Computed values

rhombohedral CaSn2P2 (R-3m, #166) was studied in r2SCAN, where its mean atomic volume equals 24.6 Å³ per atom.

LaRhH3 (Cmcm) was studied in r2SCAN, where its mean atomic volume equals 11.7 Å³ per atom.

rhombohedral SnAs2Se4 (R-3m, #166) was studied in r2SCAN+rVV10, where its mean atomic volume equals 24.0 Å³ per atom.

hexagonal ordered Zr0.5Ti0.5Te (P-6m2, #187) was studied in r2SCAN+rVV10, where its mean atomic volume equals 22.6 Å³ per atom.

B2 VRu (Pm-3m) was studied in PBE, where its mean atomic volume equals 13.6 Å³ per atom. Experimentally, it has a volume of 13.50 Å³/atom (diffraction).

Within r2SCAN+rVV10, monoclinic Na3AlF6 (C2/m, #12) is found to have a mean atomic volume of 13.9 Å³ per atom. Measurements on Na3AlF6 (P21/c) find a volume of 11.74 Å³/atom (diffraction).

Within r2SCAN, ZrRuSb (F-43m) is found to have a mean atomic volume of 21.0 Å³ per atom.

Within HSE06, trigonal SnAs2O6 (P-31m, #162) is found to have a mean atomic volume of 12.4 Å³ per atom.